Simulation summary

RbTaP2O8 (space group C2/m) | DD-RSH-CAM | computed direct band gap: 7.391 eV
ZnWO4 (space group P2/c) | PBEsol+U | computed direct band gap: 2.970 eV
rhombohedral RbLuO2 (space group R-3m) | HSE06 hybrid DFT | computed direct band gap: 2.128 eV
Ta3N5 (space group Cmcm), +1.5% uniaxial strain along [001] | mTASK | computed direct band gap: 2.201 eV
monoclinic PtSn2S6 (space group C2/m), -1.5% biaxial strain in the (001) plane | HSE06+D3 | computed direct band gap: 2.473 eV | elastic strain energy: 2.977 meV atom⁻¹ | average in-plane stress (tensile positive): -1.353 GPa
chalcostibite CuSbS2 | HSE06 hybrid DFT | computed direct band gap: 1.718 eV; vs observed: smallest direct gap 1.45 eV (powder, diffuse reflectance)
orthorhombic Ge2H6O2Se (space group Cmcm), on the lattice of Ge2H6O2S | r2SCAN+D3(BJ) | computed direct band gap: 2.965 eV
rhombohedral Ca4N2HBr (space group R-3m) | HSE06 hybrid DFT | computed direct band gap: 3.244 eV
rhombohedral GeBi2Te4 (space group R-3m), +1% biaxial strain in the (10-10) plane | DFT-LDA | computed direct band gap: 0.661 eV; vs observed: unstrained GeBi2Te4 (R-3m): band gap 0.18 eV
trigonal HgCdBeSe3 (space group P3m1), +1% biaxial strain in the (0001) plane | HSE06 hybrid DFT | computed direct band gap: 1.238 eV | hole effective mass (harmonic mean over directions): 0.260 m0 | elastic strain energy: 1.210 meV atom⁻¹ | average in-plane stress (tensile positive): 0.849 GPa
orthorhombic SnSiO4 (space group Cmmm) | B1WC | computed direct band gap: 3.956 eV
monoclinic Zn6Cd2SeSTe6 (space group Cm) | evGW0@r2SCAN | computed direct band gap: 1.914 eV
rhombohedral RhBiF6 (space group R-3) | rSCAN | computed direct band gap: 2.128 eV
Al2SeS (space group P2/m) | HSE06 hybrid DFT | computed direct band gap: 2.566 eV | hole effective mass (harmonic mean over directions): 0.805 m0
rhombohedral Ga3InP3As (space group R3m) | BLYP | computed direct band gap: 0.255 eV
orthorhombic TiZrO4 (space group Pmmm) | PBE0 | computed direct band gap: 4.179 eV; vs observed: TiZrO4 (alloy, Pbcn): band gap 3.65 eV (diffuse reflectance at room temperature)
rhombohedral ZnMgSSe (space group R3m), +2% biaxial strain in the (10-10) plane | HSE06@PBE | computed direct band gap: 2.740 eV
orthorhombic BSe (space group Fmm2) | LAK | computed direct band gap: 3.513 eV
thoreaulite (SnTa2O6) | DD-r2SCANH | computed direct band gap: 3.610 eV
monoclinic Ge2SeTe (space group Cm), +3% biaxial strain in the (001) plane | r2SCAN0 | computed direct band gap: 1.753 eV
orthorhombic C10H4F2O2Se (space group Pnma) | DFT (PBEsol) | computed direct band gap: 3.302 eV
TiHf3S8, two-dimensional (2D) nanosheet, on the lattice of Hf3TiSe8 | DFT-LDA | computed direct band gap: 0.817 eV
tetragonal Hg2GeSe4 (space group I-42m) | SCAN0 | computed direct band gap: 2.066 eV | optical transition energy (median): 5.481 eV; vs observed: Hg2GeSe4 (low-temperature tetragonal, I-4): band gap 1.17 eV
rhombohedral Li5HF4 (space group R-3m), +4.5% biaxial strain in the (0001) plane, other dimensions held | HSE06 hybrid DFT | computed direct band gap: 6.827 eV | hole effective mass (harmonic mean over directions): 1.496 m0 | elastic strain energy: 14.64 meV atom⁻¹ | average in-plane stress (tensile positive): 6.426 GPa